First-principles data

## GdCu8As2P3 (Pmmn)
PBE+U results
largest single-site spin moment (m_max): 6.900 μ_B

## InN
HSE03 results
calculated minimum direct band gap: 0.391 eV
experiment: band gap 0.7 eV (300 K, direct)

## CoNiO₄, two-dimensional (2D) nanosheet, +2% uniaxial strain along a shortest lattice vector, other dimensions held
HSE results
total magnetic moment per atom: 0.17 Bohr magnetons per atom

## rock salt ScN (Fm3̄m, #225), +2% biaxial strain in the (001) plane, other dimensions held
GGA-PBE results
strain energy E_s: 12.66 meV per atom
average in-plane stress (σ_xx + σ_yy)/2 (tensile > 0): 8.613 GPa

## SiGe₂C (P4̄m2, #115), +1.5% uniaxial strain along [100]
GFN1-xTB (tight binding) results
remark: without LO-TO splitting
highest phonon wavenumber at q = 0 (without LO–TO splitting): 452 cm⁻¹

## rutile IrO₂, -2% uniaxial strain along [001]
LDA results
wavenumber of the lowest-lying optical phonon at the Brillouin zone centre (negative if imaginary): 156.1 cm⁻¹

## NaCl-type NaBr
rSCAN results
atomic volume: 26.3 Å3/atom
experiment: volume 26.65 Å³/atom (305 K, diffraction)

## W₂MoS₆, two-dimensional (2D) nanosheet
HSE06@PBE results
IP: 5.97 eV